First-principles data

At the revPBE level, rutile TiO2 (P42/mnm) shows a bulk modulus K of 194 GPa. In the lab, it shows a bulk modulus of 215.5 GPa (rutile, adiabatic, ultrasonic). According to revPBE, chalcopyrite MgSiP2 (I-42d) has a mean atomic volume of 22 Å³ per atom. In the lab, MgSiP2 (I-42d) shows a volume of 20.65 Å³/atom (diffraction). At the AM05 level, AsSeI (P2_1/c) shows an E_f of -0.2 eV per atom. According to PBE, Cd2SiO4 (Fddd) has a theoretical minimum direct energy gap of 1.61 eV. At the HSEsol level, orthorhombic LaFeO3 (Pnma) shows an a of 5.527 Å, a lattice parameter b of 7.775 Å and a c lattice constant of 5.493 Å. When LaFeO3 (Pnma) is measured, a = 5.56, b = 7.845, c = 5.544 Å (powder, X-ray diffraction, on the paper's own axes). At the PET-OMATPES (a learned potential that was trained on r²SCAN), at its own relaxed structure and not DFT's level, ferruccite (NaBF4) (Cmcm) shows a mean atomic volume of 11 Å³ per atom. In the lab, it shows a volume of 12.11 Å³/atom (diffraction). According to r²SCAN+D3, pyrochlore AgSbO3 has a mean atomic volume of 13 Å³ per atom. As measured, it has a volume of 13.44 Å³/atom (298 K, diffraction). At the revPBE+D3 level, tetragonal Heusler SnFeRh2 shows a mean atomic volume of 15 Å³ per atom. At the HSE06 level, CsOH (Cmc2_1) shows a theoretical band gap Eg of 5.3 eV. According to AM05, monoclinic WZnO4 has a mean atomic volume of 11 Å³ per atom. In the lab, WZnO4 (P2/c) shows a volume of 11.07 Å³/atom (293 K, diffraction). At the PBE+D3 level, orthoferrite FeTbO3 (remark: in its own antiferromagnetic order; 4f moments left out) shows a total magnetic moment per atom of 0.0 Bohr magnetons per atom. According to vdW-DF3-opt2, hcp Lu has a bulk modulus K of 50 GPa. When it is measured, the bulk modulus is 47.6 GPa (hcp, 300 K). At the r2SCAN level, β-K2SO4-type Ba2SiO4 shows an a of 7.525 Å, a lattice parameter b of 5.803 Å and a c lattice constant of 10.261 Å. In the lab, it shows a = 7.513, b = 5.772, c = 10.225 Å (diffraction, on the paper's own axes). According to PET-OMat, harmonic, on a structure that the potential relaxed and DFT didn't, Li2GeO3 (Cmc2_1) (remark: without LO-TO splitting) has a highest phonon wavenumber at q = 0 (without LO–TO splitting) of 760 cm-1. At the PBE+D3 level, NaCl shows a P-wave velocity of 4.73 km s⁻¹, a transverse elastic wave velocity of 2.73 km s⁻¹ and a ΘD of 320 K. Measurements on it find a longitudinal speed of sound of 4780 m/s, a transverse speed of sound of 2.591 km/s (NaCl structure, polycrystal, derived from elastic constants and density, VRH average) and a Debye temperature of 321 K (from elastic constants). At the PBE0 level, Ti4BaO9 (Pmmn) shows a theoretical minimum direct energy gap of 5.50 eV. At the r²SCAN0 level, InZr2C MAX phase shows a bulk modulus K of 135 GPa. Measurements on it find a bulk modulus of 127 GPa (MAX phase). According to G₀W₀@HSE06 with spin-orbit coupling, Fe2B2O5 (P-1) (on the r2SCAN+U structure) has a theoretical band gap Eg of 4.6 eV. Experiment gives Fe2B2O5 (P-1) a band gap of 3.6 eV (absorption edge from diffuse reflectance). According to PBE+U, hauerite (MnS2) has a C33 of 104 GPa, a C44 of 31.4 GPa and a C66 of 31.4 GPa. According to r²SCAN+D4, double perovskite NbInSr2O6 (P2_1/c) has an a of 5.724 Å, a lattice parameter b of 5.757 Å, a c lattice constant of 9.926 Å and an angle between the a and c axes of 125.30 degrees. Experimentally, it has a = 5.735, b = 5.742 Å (neutron powder diffraction, on the paper's own axes). At the r²SCANh level, K2ZnSn2Se6 (P4/ncc) shows a mean atomic volume of 31 Å³ per atom. Experimentally, it has a volume of 29.55 Å³/atom (293 K, diffraction). According to RPBE, orthorhombic KCN (Pmmn) has a rigidity modulus μ of the isotropic aggregate of 4.34 GPa, a Young's modulus (isotropic average) of 11.6 GPa and an isotropic Poisson's ratio of 0.340. According to HSEsol, NbCsB2O6 (Pmn2_1) has a theoretical minimum direct energy gap of 5.15 eV. According to OFR2, LuSi (Cmcm) has a mean atomic volume of 20 Å³ per atom.